Computed values

We ran PBEsol on rhombohedral TiBaO3 [R3m, rhombohedral] (remark: without LO-TO splitting) and found that its ω_max(Γ) is 518 cm^-1. In the lab, it shows a highest zone-centre phonon of 522 cm⁻¹ (single crystal, Raman scattering).